Computed values

According to LDA, wurtzite BP in P6_3mc, No. 186 (pressure: 6 GPa) has a lowest Γ-point phonon frequency excluding acoustic modes (imaginary reported as negative) of 210.8 1/cm.

At the WC level, cubic Laves phase YPt2 shows a volume per atom of 18 Å³/atom. When it is measured, the volume is 18.12 Å³/atom (diffraction).

At the PBE+D3 level, cubic GaP (pressure: 0.5 GPa) (remark: doubtful) shows a volume per atom of 20 Å³/atom. As measured, GaP (F-43m) at ambient pressure has a volume of 20.24 Å³/atom (diffraction).

At the Tersoff (force field) level, wurtzite ZnO in P6_3mc, No. 186 ((0001) plane strained biaxially by -0.5%) shows an E(ε) − E(0) of 0.408 meV per atom and a mean in-plane stress (negative in compression) of -1.116 GPa.